DFT results

ordered In0.75Ga0.25Te0.5Se0.5 (P3m1), +0.5% (0001) biaxial strain; HSE06 hybrid DFT; theoretical min. direct gap: 0.783 eV
ordered CdTe0.5Se0.5 (P-4m2), -4.5% (001) biaxial strain; PBEsol+D3(BJ); frequency of the lowest Γ-point optical mode (negative values denote imaginary frequencies): 19.89 cm⁻¹
Al4N3F3 (C2), +1% (001) biaxial strain; PET-OMAD-S+D3(BJ) (machine-learned potential); V/N: 9.7 A^3/atom
MgGeO3 (R32), on the lattice of MgSnO3; DFT (PBEsol); frequency of the lowest Γ-point optical mode (negative values denote imaginary frequencies): 132.5 cm⁻¹
ZrNbF6 (Fm-3m); DFT (PBEsol); theoretical energy band gap: 0.00 eV
Li2CaGeO4 (I-42m), -1.5% biaxial strain in the (001) plane; rigid-ion Morse (force field); total energy per atom referenced to zero strain: 3.083 meV/atom; average of the two in-plane principal stresses (tension taken as positive): -2.914 GPa
cubic perovskite BTO; r2SCAN meta-GGA; V/N: 12.8 A^3/atom [experimental value: volume 12.86 Å³/atom (diffraction)]
Cs2RbBr3 (I4/mmm); DFT (PBE); frequency of the lowest Γ-point optical mode (negative values denote imaginary frequencies): 22.94 cm⁻¹; ⟨ε_∞⟩: 2.490
BiNiPbO5 (C2/m); PBE+U; formation energy per atom: -1.16 eV per atom
ordered Ge0.5Si0.5O2 (Cmmm); r2SCAN meta-GGA (remark: without LO-TO splitting); highest optical phonon frequency at Γ: 906 cm⁻¹
hcp Ni (P63/mmc); MACE-MPA-0 (machine-learned potential); frequency of the lowest Γ-point optical mode (negative values denote imaginary frequencies): 135.1 cm⁻¹
TiCoCuAl (P4mm); DFT (PBE); product of resistivity and electron mean free path in the ab plane: 9.884 10⁻¹⁶ Ω m²; c-axis resistivity scaling figure of merit (ρ_0λ): 16.56 10⁻¹⁶ Ω m²